* amorphous SiO2 surface with an OH density of 4.1 nm⁻², etch step (*O)2SiF2 + HF(g) + HF(g) → (*O)SiF3 + *OH + HF(g) (HF breaking the Si-O back bond, with a second HF as the proton's relay), initial bond lengths at one Si site: Si–F 1.58 and 1.58 Å, Si–O 1.59 and 1.61 Å, cell area 1.45 nm²: rev-vdW-DF2//r2SCAN+rVV10 (remark: r2SCAN+rVV10 missed its lab check on barriers; one patch of a glass that a learned potential made; one site of one small amorphous model; the reference surface relaxed to a lower form; the surface is metastable, as it has a lower form) activation barrier (from the adsorbed state) 0.87 eV, transition-state energy (relative to the separated reactants) -0.18 eV, reverse barrier (from the adsorbed products) 0.72 eV
* clean (0001) facet of Ru, reaction EtI → I* + C2H5* (EtI = iodoethane), 1.01 nm² supercell: rev-vdW-DF2//r2SCAN+rVV10 (remark: r2SCAN+rVV10 missed its lab check on barriers; its electronic state is in doubt) activation barrier (from the adsorbed state) 0.19 eV, transition-state energy (relative to the separated reactants) -1.21 eV
* RhAl (Pm-3m): RPBE on rescaled r2SCAN geometries formation energy -1.1 eV/atom [observed: formation enthalpy -212.7 kJ/mol, or -1.102 eV/atom (powder, direct synthesis calorimetry)]
* fluorosilicate glass (SiOF) with 7% F (modelled as Si36F8O68), one Kr atom, at one cell's bottleneck, in a ring of 11 Si and 11 O atoms, centred 2.11 Å from the nearest atom of the undisturbed glass, closest contact Kr to O 2.88 Å: transition-state theory on r2SCAN+rVV10 (remark: not checked against measurements; the glass is a bond-switching model; uncertain by an order of magnitude or more; a real film may be far more permeable) log10 of the permeability in mol/(m s Pa) (that cell's, dilute gas, 200 °C) -24.2, log10 of the permeability in mol/(m s Pa) (that cell's, dilute gas, 400 °C) -21.2, log10 of the permeability in mol/(m s Pa) (that cell's, dilute gas, 900 °C) -18.2
* gas-phase dissociative electron attachment e⁻ + Zn(allyl)Me → Zn(allyl)⁻ + CH3: CCSD(T)//ωB97X-D3(BJ) (remark: not checked against measurements) thermochemical threshold energy at 0 K 1.93 eV
* ZB GaAs, carbon-for-gallium substitution (CGa), net charge -1 per defect, number density 1 x 10^20/cm^3, scattering by free charge carriers excluded: PBEsol (partly with r2SCAN force constants) + T-matrix and Boltzmann transport (remark: the same calculation in r2SCAN missed its lab check on dopants that give free carriers; from a small supercell, whose images affect the defect strongly; the force constants are rough) lattice thermal conductivity at 300 K (with only the defect's mass change) 31.0 W/(m K)
* Si2H6 on the clean rutile SnO2(110) surface, not dissociated, surface concentration 0.78E14 cm-2: r2SCAN+rVV10 (remark: at best metastable, as a reacted form is lower in r2SCAN+rVV10) deformation energy of the surface 0.06 eV, deformation energy of the adsorbate 0.08 eV, interaction energy of the deformed adsorbate and surface -1.11 eV, nonlocal dispersion term of the adsorption energy -0.33 eV
* monoclinic (P21/c) Hf0.5Zr0.5O2 with Sr on 6.25% of the cation sites and compensating vacancies on 3.12% of the O sites, clamped to the polar phase's (001) plane at -2% biaxial strain, in its own lowest orientation, one quasi-random Hf15Zr15Sr2O62 cell: r2SCAN+rVV10 mean Born effective charge of Sr 2.69 e, mean Born effective charge of Hf 5.14 e, mean Born effective charge of Zr 5.20 e, mean Born effective charge of O -2.59 e
* a-InGaZnO4 (cooling rate 270 K/ps), O atom (of a hydroxyl; neighbours Ga at 1.91 Å (which has 4 O), In at 2.24 Å (5 O), Zn at 2.33 Å (5 O); H at 0.973 Å; 0.97 Å from the defect) at interstitial H (charge -1; as a hydroxyl; nearest metals Ga at 2.5 Å, Zn at 2.6 Å, Ga at 2.6 Å, In at 2.8 Å and Ga at 3.0 Å): DFT (r2SCAN) (remark: not checked against measurements; a learned potential made the glass; metals trap two of the electrons, and in HSE06 such forms are almost never as stable as charge +1; includes a lasting rearrangement of the glass; without the cell's charged background, about 0.2 eV higher per unit of positive charge; with the core hole its sign may differ) initial-state O 1s binding-energy shift (relative to its element's mean in the defect-free film) 1.15 eV, initial-state O 1s binding-energy shift (relative to the same atom without the defect) 1.76 eV
* a parallel bilayer of WS2 on MoS2 in AbA CaC stacking, sites lettered from the bottom, anions in capitals, strained to a common lattice, in an applied vertical field D/ε0, positive upward, atoms held fixed, steps are vacuum above minus below, without the applied field's own drop: rev-vdW-DF2 (remark: not checked against measurements) electrostatic potential step at 2 V/nm 2179.6 mV
* amorphous MoO3 with 4.1 OH per nm² (a model of molybdenum's native oxide), tetrakis(dimethylamido)hafnium adsorbed on a full inhibitor layer of butanethiol (bound by BuSH + OH* → C4H9S* + H2O; 4.1 per nm²), less one molecule per cell,, 1.46 nm² cell, gas at 10 Pa: transition-state theory on r2SCAN+rVV10 (remark: not checked against measurements; one patch of a glass that a learned potential made; with estimated vibrations) log10 of the equilibrium fractional coverage by the intact molecule, ignoring reactions (250 °C) -6.7
* scission of surface-bound Mo(PF3)4 into surface-bound Mo(PF3)3 and PF3 on Mo(110): harmonic transition-state theory on rev-vdW-DF2 (remark: this method missed its lab check on barriers; an earlier saddle may be higher) log10 of the forward rate constant in s⁻¹ (200 °C) 8.7, log10 of the forward rate constant in s⁻¹ (300 °C) 9.3, log10 of the forward rate constant in s⁻¹ (400 °C) 9.8, log10 of the backward rate constant in s⁻¹ (300 °C, per site at unit coverages) 2.3
* first intermediate in the aqueous cleavage of the Si-N bond of Si(NH2)3-NH2 (a cluster model of silicon nitride) by HF with HCl, 3 further explicit waters, etchant at 1 mol/L, its parts already together, associative path; at this point: adduct: B3LYP-D4/C-PCM Si-N distance (bond to the leaving group) 1.731 Å, Si-F distance (new bond) 1.654 Å, angle between the new bond and the bond to the leaving group 113 degrees
* baddeleyite-type HfO2, molybdenum-for-hafnium substitution (MoHf), charge -3, spin 1/2, about C1 symmetry, nucleus: O with 2 Hf at 1.99 to 2.08 Å and 1 Mo at 2.21 Å, 2.21 Å from the atom with the most spin: r2SCAN on HSE06 geometries (remark: this charge is never the stable one) quadrupole coupling eQVzz/h of ¹⁷O -1.80 MHz, net spin on the atom (in its Voronoi cell) 0.018 electrons
* reaction TaF* → Ta* + F* on N-terminated ε-TaN(10-11): RPBE//rev-vdW-DF2 activation barrier from the adsorbed reactant 1.43 eV
* a free-standing (011) film of 8 cation layers cut from monoclinic (P21/c) ZrO2, with 1 × (O replaced by 2 F) on each face per 38 Å² cell: r2SCAN+rVV10 (remark: not checked against measurements; the k-mesh can miss a band edge) ionisation energy (mean of both faces) 8.20 eV, electron affinity (mean of both faces) 3.95 eV, calculated band gap (counting any surface states) 4.2 eV